Computed values

monoclinic NaAg2SbO4 (space group P2/c), temperature: 300 by Boltzmann equation in PET-MAD, on a structure that the potential relaxed and DFT didn't => mean lattice thermal conductivity at 300 K by the Boltzmann equation in a learned potential 1.08 W/(m K), lattice thermal conductivity in its best direction at 300 K by the Boltzmann equation in a learned potential 1.52 W/(m K), lattice thermal conductivity in its worst direction at 300 K by the Boltzmann equation in a learned potential 0.85 W/(m K), ratio of the best direction's lattice thermal conductivity to the worst's at 300 K by the Boltzmann equation in a learned potential 1.78, mean lattice thermal conductivity with one isotope of each element at 300 K by the Boltzmann equation in a learned potential 1.08 W/(m K), mean width of the phonons, as a share of their frequency, at 300 K by the Boltzmann equation in a learned potential 5.7 %
hexagonal SrAuSi (space group P63/mmc) by DFT-r2SCAN => energy of formation -0.70 eV/atom
rhombohedral YAgO2 (space group R-3m) by DFT-HSE06 => electronic permittivity 4.18, lowest optical vibration at Γ 90 cm⁻¹, highest vibration at Γ, with the longitudinal shift 651 cm⁻¹
trigonal Zr2CTe2 (space group P-3m1) by r2SCAN+rVV10 => energy of formation -0.92 eV/atom
chalcopyrite copper aluminum ditelluride by Boltzmann equation in PBEsol => mean lattice thermal conductivity in PBEsol at 300 K 11.7 W/(m K); vs lab value: thermal conductivity = 0.032 W/(cm K) (chalcopyrite)
orthorhombic Ge3P2 (space group Imma) by DFT-r2SCAN => energy of formation 0.01 eV/atom
tetragonal Sc2Ni2B2C3 (space group I4/mmm) by DFT-r2SCAN => net moment 0.04 μB/atom
orthorhombic CsB3O5 (cesium triborate) (space group P212121), gap: G0W0 by the Bethe-Salpeter equation (on r2SCAN's bands) => binding energy of the lowest singlet exciton by the Bethe-Salpeter equation 1.038 eV, separation of the lowest singlet from the first that isn't dark 0.000 meV
cubic Zr2CoRu (space group Fm-3m) by DFT-r2SCAN => density 8.35 g/cm³, cohesive energy 6.09 eV/atom, states at Fermi level 0.41 per eV per atom
Ag2HgSiSe4 (space group Pc) by r2SCAN+rVV10 => volume 25.3 Å³/atom
tetragonal ScBrF2 (space group P4/mmm) by DFT-r2SCAN => energy of formation -3.45 eV/atom
Ag2Nb4O11 (space group Cmm2) by at 0 K, r2SCAN => largest clamped Pockels coefficient r 33.59 pm/V, largest clamped n³r 440.9 pm/V, clamped n³r over the permittivity along the field in the best direction 13.24 pm/V
Hf6PbSn (space group Pm-3) by DFT-PBEsol => net moment 0.00 μB/atom
trigonal GaSeCl (space group P3m1) by DFT-r2SCAN => energy of formation -1.01 eV/atom
Ca5Sb2O2 (space group P4/mmm) by r2SCAN+rVV10 => energy of formation -2.12 eV/atom
monoclinic Rb2PoO3 (space group P21/c), temperature: 300 by DFT-r2SCAN => lattice thermal conductivity along c at 300 K by the Boltzmann equation in r2SCAN 1.01 W/(m K)
monoclinic Li2NiCoO4 (space group P2/c) by harmonic phonons (r2SCAN+U, with PBEsol+U's Born charges) => lowest optical phonon at Γ (negative if imaginary) by r2SCAN+U 119 cm⁻¹, highest phonon at Γ without the LO shift by r2SCAN+U 656 cm⁻¹, lowest phonon among the waves that double the cell (negative if imaginary) by r2SCAN+U 66 cm⁻¹, most imaginary phonon (negative, or 0 if there is none) by r2SCAN+U 0 cm⁻¹, top of the phonon spectrum by r2SCAN+U 667 cm⁻¹, mean phonon frequency by r2SCAN+U 406 cm⁻¹
rhombohedral InSnTe2 (space group R-3m) by r2SCAN+rVV10 => net moment 0.00 μB/atom
forsterite (Mg2SiO4) (space group Pnma) by DFT-HSE06 => net moment 0.00 μB/atom
orthorhombic BH (boron monohydride) (space group Fmmm) by DFT-r2SCAN => energy of formation 0.16 eV/atom
PdPt3S4 (space group P42/m) by r2SCAN+rVV10 => mean electron mass 0.71 m_e
half-Heusler YNiBi, compare: mixture by DFT (LDA) => volume in LDA 21.10 Å³ per atom, formation energy in LDA -0.777 eV per atom
orthorhombic CsHgScSe3 (space group Cmcm) by DFT-r2SCAN => electronic permittivity 6.23, lowest optical vibration at Γ 31 cm⁻¹, highest vibration at Γ, with the longitudinal shift 256 cm⁻¹, total width of the hyperbolic ranges 190 cm⁻¹, lowest polar vibration 40 cm⁻¹
SrGaSiH (space group P3m1) by DFT-HSE06 => volume 18.8 Å³/atom; vs lab value: volume = 19.00 Å³/atom (diffraction)
double perovskite cesium sodium bismuth chloride by DFT-r2SCAN => electronic permittivity 2.97
D022 TaPd3 (space group I4/mmm) by DFT-r2SCAN => share of sunlight that a flat surface absorbs 47 %, plasmonic quality −ε1/ε2 at 633 nm 0.00, reflectance at 633 nm 53 %, transmittance of daylight through a film 10 nm thick 16 %, contrast of the reflectance between polarisations at 633 nm 3 points, ratio of the second-greatest to the greatest of the three principal plasma energies 1
cubic Mg6Ir7Al16 (space group Fm-3m) by DFT-r2SCAN => net moment 0.00 μB/atom
Cs3Nb(O2)4 (space group I-42m) by DFT-HSE06 => calculated least direct gap 4.83 eV
tetragonal BaMnSbF (space group P4/nmm) by DFT-r2SCAN => energy of formation -2.09 eV/atom
YRh3Si2 (space group P6/mmm) by r2SCAN+rVV10, from the Fermi surface => mean plasma frequency 4.87 eV
trigonal CsAg3S2 (space group P-3m1) by DD-r2SCANH with spin-orbit coupling => excess of the least direct gap over the band gap by DD-r2SCANH 0.43 eV
rhombohedral Ba2PbHfO6 (space group R-3) by DFT-PBEsol => volume 14.9 Å³/atom